We ran r2SCAN meta-GGA on CHfSiW (R3m) and found that its volume is 14 Å³/atom.

We ran r²SCAN+D3(BJ) on C20H8Cl4N2 (P21/c) and found that its longest distance from Cl to its first shell of neighbours is 1.722 Å.

We ran PBEsol+D3(BJ) on H8N2Si2 (P21/c) (remark: doubtful) and found that its hole mass (harmonic mean over directions) is 4.670 m_e.

When thortveitite-type zinc pyrovanadate (+1.8% shear strain between [010] and [100]) is calculated with r2SCAN meta-GGA, the energy relative to the unstrained cell is 0.218 meV/atom and the shear stress is 0.386 GPa.

Experimentally, unstrained HfN (Fm-3m) has a volume of 11.53 Å³/atom (diffraction). When HfN (hafnium nitride) (P63/mmc) (-0.75% uniaxial strain along [0001]) is calculated with HISS, the volume is 11 Å³/atom.

When ordered Ca0.5Sr0.5O2 (C2/m) (at 12 GPa) is calculated with r2SCAN meta-GGA (remark: doubtful: two programs disagree under PBEsol), the hole mass (harmonic mean over directions) is 2.057 m_e.

When Ba2O2S2Si (P21/m) is calculated with GW (G0W0 from r²SCAN), the computed smallest direct gap is 5.161 eV.

When Al3Ru (P63/mmc) (-1% biaxial strain in the (11-20) plane) is calculated with MACE-MPA-0 (machine-learned potential), the energy relative to the unstrained cell is 2.665 meV/atom and the mean in-plane stress, positive in tension is -2.885 GPa.

We ran PET-OMat-S (machine-learned potential) on Au5In (P2/m) (remark: doubtful) and found that its lowest optical phonon at the zone centre (negative if imaginary) is 43.03 cm⁻¹.

We ran HSE06 hybrid DFT on Ga3B2As4Sb (Cm) (on the lattice of In3B2As4Sb) and found that its computed smallest direct gap is 0.677 eV.

We ran vdW-DF-C09 on Al2As3In2Sb (P3m1) and found that its volume is 28 Å³/atom.

We ran DFT (PBEsol) on As2CdCoMgO8 (P1) (+1.6% biaxial strain in the (001) plane) and found that its computed band gap is 0.4 eV.

When RhTa5 (Cmmm) (+2% uniaxial strain along [100]) is calculated with PET-OMAD-S (machine-learned potential), the energy relative to the unstrained cell is 2.497 meV/atom and the uniaxial stress, positive in tension is 2.357 GPa.

We ran HSE06 hybrid DFT on MnZrF6 (R-3) (remark: doubtful) and found that its net moment is 0.6 μB/atom.

When C7H8Se (P21) is calculated with r²SCAN+D3(BJ), the computed band gap is 3.4 eV.

We ran DFT (PBEsol) on Ca2MoO6Sc (C2/m) and found that its density of states within about 0.2 eV of the Fermi level is 0.396 states/eV per atom.

When Ca5SnTl4 (P4/mmm) is calculated with DFT-LDA (remark: doubtful: it includes the strain energy of another functional's geometry), the energy of formation is -0.6 eV/atom.

We ran PBEsol+D3 on C5H7N11O6 (P-1) (at 1 GPa) and found that its computed smallest direct gap is 1.698 eV.

We ran LAK on NiSi (nickel monosilicide) (Pmmm) and found that its density of states within about 0.4 eV of the Fermi level is 0.336 states/eV per atom.

We ran r²SCAN+D3(BJ) on In2Sb2Se3Te3 (P2/m) and found that its mean distance from the In site to its 6 nearest neighbours is 2.962 Å.

When BiCu6SbSn2 (P-6m2) is calculated with PET-OMAD-S (machine-learned potential), the lowest optical phonon at the zone centre (negative if imaginary) is -31.52 cm⁻¹.

We ran SCAN on FeGaRhZr (F-43m) and found that its volume is 14 Å³/atom.

We ran r²SCAN+SOC on Nb3Pt2 (I4/mmm) and found that its volume is 17 Å³/atom.

When SrO (phase not stated) at ambient pressure is measured, the smallest direct gap is 5.79 eV (2 K, at X). When CsCl-type strontium oxide (at 15 GPa) is calculated with DFT (PBEsol), the computed smallest direct gap is 2.610 eV.

Measurements on AgH4C2N3S2 (P21/c) find a = 4.014 Å (crystal structure redetermination, on the paper's own axes). When AgH4C2N3S2 (P21/c) is calculated with rVV10, the lattice constant a is 4.366 Å, the lattice constant b is 16.54 Å, the lattice constant c is 9.151 Å, the density is 2.602 g/cm³, the mean distance to the nearest neighbour is 1.312 Å and the β of the conventional cell is 110.8 °.

We ran PBEsol+DMFT on Ge2Ni2PtTi (P4mm) and found that its largest lasting moment of a d shell in the paramagnet is 0.272 μB, its largest instantaneous moment of a d shell is 1.643 μB and its mass enhancement of the quasiparticles is 1.293.

When CaGa2O6Si (Cc) is calculated with SCAN (remark: doubtful: it includes the strain energy of another functional's geometry), the energy of formation is -2.7 eV/atom.

We ran SG4 on Rh2Pd3 (R-3m) (at 4 GPa) and found that its density of states within about 0.2 eV of the Fermi level is 1.678 states/eV per atom.

We ran r2SCAN meta-GGA on C8Ge7Nb (P3m1) (remark: doubtful: the average over energy may be far from the value at the Fermi level itself, and can even change the other way) and found that its density of states within about 0.4 eV of the Fermi level is 0.120 states/eV per atom.

We ran DFT (PBEsol) on Al4Ru5Ta (P4/mmm) and found that its energy of formation is -0.6 eV/atom.

In the lab, C8H8N4O2 (P21/c) at ambient pressure shows a volume of 8.95 Å³/atom (100 K, diffraction). When C8H8N4O2 (P21/c) (at 1 GPa) is calculated with HSE06+D3, the volume is 8 Å³/atom.

When BaMg3O6Sr2 (C2) (+4.5% shear strain between [100] and [010]) is calculated with r2SCAN meta-GGA, the mean electron mass is 0.43 m_e.